DFT results

orthorhombic PbTiO3 (Amm2), (001) in-plane biaxial strain of +2%
functional: GW (G₀W₀@PBE)
calculated direct band gap: 4.206 eV

orthorhombic GeSe2 (Fdd2)
functional: HSE06 hybrid DFT
calculated direct band gap: 2.585 eV
lab value: GeSe2 (P21/c): band gap = 2.5 eV (crystalline)

wurtzite AlP
functional: PBE+D3
calculated direct band gap: 2.409 eV
lab value: AlP (F-43m): smallest direct gap = 3.6 eV (298 K, at zone centre)

trigonal ordered Hf0.25Zr0.75S1.75Se0.25 (P3m1), at 4.5 GPa
functional: PBE+D3(BJ)
remark: doubtful: the gap is so narrow that the bands may be crossed or inverted
calculated direct band gap: 0.999 eV

trigonal In3Al3N5P (P3m1)
functional: r2SCAN0
calculated direct band gap: 0.586 eV

rhombohedral SrMgS2 (R-3m), uniaxial [11-20] strain of +2%, laterally clamped
functional: HSE06@PBE
calculated direct band gap: 3.926 eV

trigonal Ga3PAs2 (P3m1)
functional: DFT (PBE)
calculated direct band gap: 0.520 eV

α-Si3N4, +1.2% [0001] uniaxial strain
functional: DFT-LDA
calculated direct band gap: 4.651 eV
lab value: unstrained Si3N4 (P31c): optical gap = 5.6 eV (powder, diffuse reflectance edge)

monoclinic ordered InGa0.5Al0.5O3 (Cm)
functional: DFT (PBE)
calculated direct band gap: 1.491 eV

SrMg2As2 (P-3m1)
functional: DFT (PBE)
calculated direct band gap: 1.427 eV

orthorhombic GeSi2 (Imma), at 1.5 GPa
functional: DFT (PBEsol)
calculated direct band gap: 0.820 eV

monoclinic Pb4Sn3Te7 (C2/m), uniaxial [100] strain of +3%, laterally clamped
functional: HSE06@PBE
calculated direct band gap: 0.675 eV

Cd2SSe (R3m), +1.5% biaxial strain in the (0001) plane, other dimensions held
functional: HSE06@PBE
calculated direct band gap: 1.476 eV

monoclinic YCu2InO4 (C2/m)
functional: MS2
calculated direct band gap: 1.275 eV

Al3AsSb2 (I-4m2)
functional: DFT (PBEsol)
calculated direct band gap: 0.874 eV

zinc-blende LiF (F-43m)
functional: DFT (PBEsol)
calculated direct band gap: 7.618 eV
lab value: LiF (Fm-3m): band gap = 13.6 eV (direct, at zone centre)

cubic K2GaBO4 (F-43m), at 2.5 GPa
functional: DFT (PBEsol)
calculated direct band gap: 3.514 eV

rhombohedral YLuO3 (R3c)
functional: DFT (PBEsol)
calculated direct band gap: 4.227 eV

B2 KI
functional: GW (G₀W₀@PBE)
calculated direct band gap: 5.477 eV
lab value: KI (Fm-3m): band gap = 6.3 eV

matlockite-type BiOCl
functional: HSE06@PBE
calculated direct band gap: 4.129 eV
lab value: smallest direct gap = 3.5 eV (298 K, optical absorption)

cubic Li2O (Fm-3m), (111) in-plane biaxial strain of -2%
functional: GW (G₀W₀@PBE)
calculated direct band gap: 8.120 eV

monoclinic Rb2N2O3Se2S (Pm), biaxially strained by +1.6% in the (001) plane, cell otherwise fixed
functional: DFT (PBEsol)
calculated direct band gap: 1.196 eV

Cd3STe2 (Cm), at 0.5 GPa
functional: HSE06@PBE
calculated direct band gap: 0.978 eV

monoclinic TiPtS4 (P2/m)
functional: GW (G₀W₀@PBE)
calculated direct band gap: 1.041 eV

monoclinic In2Hf2O7 (C2/m), at 6 GPa
functional: HSE06@PBE
calculated direct band gap: 1.757 eV

wurtzite GaN (P63mc)
functional: HSE06 hybrid DFT
calculated direct band gap: 3.240 eV
lab value: band gap = 3.4 eV (wurtzite, optical)

rhombohedral perovskite CsGeBr3, [0001]–[11-20] shear strain: +2.25%
functional: HSE06@PBE
calculated direct band gap: 0.960 eV

rhombohedral ordered Ge0.625Si0.375 (R3m), +0.75% [0001] uniaxial strain
functional: B3PW91
calculated direct band gap: 1.816 eV

orthorhombic SrSiS2F2 (Pmn21)
functional: DFT-LDA
calculated direct band gap: 2.545 eV

trigonal W2MoS6 (P3m1)
functional: rVV10
calculated direct band gap: 1.408 eV

cubic Mg2AlTaO6 (Fm-3m)
functional: DFT (PBEsol)
calculated direct band gap: 1.612 eV

monoclinic ordered Hf0.25Ti0.75O2 (Cm), (010) in-plane biaxial strain of -1.2%
functional: DFT (PBEsol)
calculated direct band gap: 2.998 eV